{"compound": "ScAl2Ga2N5", "space_group": "I-4m2", "system": "-0.5% biaxial strain in the (001) plane", "method": "HSE06", "theoretical direct band gap [eV]": 3.671, "elastic strain energy [meV atom⁻¹]": 0.499, "average in-plane stress (tensile positive) [GPa]": -1.250}
{"compound": "AuIn2BiSe2", "space_group": "I-4m2", "method": "PBEsol", "mean atomic volume [Å³/atom]": 30.5}
{"compound": "monoclinic NbAlO₄", "space_group": "P2/c", "method": "PBEsol", "mean atomic volume [Å³/atom]": 10.0}
{"compound": "2H-CuScO₂", "space_group": "P6₃/mmc", "method": "r2SCAN", "mean atomic volume [Å³/atom]": 12.8, "expt.": "volume 12.74 Å³/atom (290 K, diffraction)"}
{"compound": "C8H10ClNO", "space_group": "P-1", "method": "rVV10", "bulk elastic modulus [GPa]": 18}
{"compound": "CrRhNi2", "space_group": "F222", "system": "+2.4% biaxial strain in the (001) plane", "method": "PBEsol", "remark": "doubtful: it relaxed to a cell whose proportions differ from the given one's by over 8%", "spectral reflectance at 589 nm [%]": 74.06, "refractive index n (λ = 589 nm)": 3.454, "optical extinction coefficient at a wavelength of 589 nm": 5.780, "refractive index n (λ = 193 nm)": 0.858, "optical extinction coefficient at a wavelength of 193 nm": 1.977}
{"compound": "tetragonal NbMnSr₂O₆", "space_group": "I4/m", "method": "SOGGA", "remark": "doubtful: it relaxed to a cell whose proportions differ from the given one's by over 8%", "mean atomic volume [Å³/atom]": 11.6}
{"compound": "orthorhombic ordered Cs₂AgAs₀.₅P₀.₅", "space_group": "Amm2", "method": "PBEsol", "mean atomic volume [Å³/atom]": 34.3}